[DFT (PBEsol)] K4ZnP2 (space group R-3m), (0001)-plane biaxial strain: +3%: strain normal to the (0001) plane = -0.978 %
[DFT (PBEsol)] Pb2BiNbO6 (space group P4/mmm): volume = 15.0 Å³ per atom
[DFT (PBEsol)] silver chromite (AgCrO2) (space group C2/m), lattice fixed to that of NaCrO2: hole mass (harmonic mean over directions) = 1.861 m_e, largest spin moment on one atom = 2.279 μB
[hybrid DFT (HSE06)] tungsten disulfide (WS2), 2D form, ε_biax = -1% in plane: electron affinity = 3.59 eV
[PBE+D3(BJ)] ordered Hf0.2Ti0.8Se2 (space group P-3m1), (0001)-plane biaxial strain: -0.8%: volume = 20.9 Å³ per atom
[DFT (PBEsol)] CdMn2SnO6 (space group P-3m1): net magnetic moment = 0.77 μB per atom
[DFT (PBEsol)] wurtzite InAs (space group P63mc), -1% biaxial strain in the (0001) plane: volume = 27.8 Å³ per atom [expt.: unstrained InAs (F-43m): volume 27.79 Å³/atom (diffraction)]
[rev-vdW-DF2] NbSnS4 (space group P-3m1), lattice fixed to that of TiSnS4: density of states within about 0.2 eV of the Fermi level = 0.393 states/eV per atom
[DFT (PBEsol)] aluminum tantalate (AlTaO4) (space group Pnc2): shear modulus (Hill average) = 92.07 GPa, Young's modulus (Hill average) = 241.3 GPa, Poisson's ratio (Hill average) = 0.310, longitudinal speed of sound in a polycrystal = 6.705 km/s, transverse speed of sound in a polycrystal = 3.515 km/s
[DFT (PBEsol)] Ga2AlN3 (space group P6_3mc), (10-10) biaxial strain, ε_∥ = -3%, ε_⊥ = 0: calculated smallest direct gap = 2.844 eV [expt.: Ga2AlN3 (alloy, P63mc): band gap 4.09 eV (film, photoluminescence peak)]
[GFN1-xTB (tight binding)] ordered Ge0.25Si0.75C (space group P3m1), under an applied pressure of 20 GPa: volume = 10.7 Å³ per atom
[DFT (PBEsol)] HfSi2O6 (space group C222), +1.2% [100]/[001] shear strain: energy relative to the unstrained cell = 0.118 meV/atom, shear stress = 0.175 GPa
[DFT (LDA)] Ti2Nb3N5 (space group P-6m2): formation energy = -1.69 eV per atom
[DFT (PBEsol)] HfNbAlC (space group P-3m1), -1.5% uniaxial strain along [0001]: calculated band gap = 0.00 eV
[DFT (LDA)] TaS2, sheet, +1.6% biaxial strain in its plane: work function = 6.13 eV
[r2SCAN+rVV10] InB2N3 (space group Fmm2): mean electron effective mass = 0.42 electron masses